Calculated properties

When Li2O2 (P63/mmc) is measured, the optical gap is 3.0 eV (powder, 295 K, UV/Vis diffuse reflectance). We ran an optimally tuned hybrid on hexagonal Li₂O₂ and found that its computed band gap is 6.94 eV.
We ran HSEsol on orthorhombic Ba₂SnBr₆ [No. 62] and found that its computed minimum vertical gap between the valence and conduction bands is 3.87 eV and its density is 5.02 g/cm^3.
We ran DFT-r2SCAN on Co2VO5 [P-1] and found that its total magnetic moment per atom is 0.00 Bohr magnetons per atom.
When rhombohedral Si₂H₃F₅ [No. 160] is calculated with r2SCAN+D4, the heat of formation is -2.10 eV per atom.
We ran DFT-r2SCAN on tetragonal EuYN₂ [No. 123] and found that its density is 7.29 g/cm^3, its energy relative to the most stable decomposition products is 13 meV per atom, its cohesive energy of the solid is 5.48 eV per atom and its N(E_F) is 0.80 per eV per atom.
We ran r2SCAN+U on orthorhombic Rb₂FeI₂Br₂ [No. 18] and found that its heat of formation is -1.33 eV per atom.
When tetragonal BaIr₃Sn₄ [No. 123] is calculated with DFT-r2SCAN, the total magnetic moment per atom is 0.00 Bohr magnetons per atom.
We ran r2SCAN+rVV10 on monoclinic Li₃WO₃F₃ [No. 8] and found that its average volume per atom is 10.7 Å³/atom.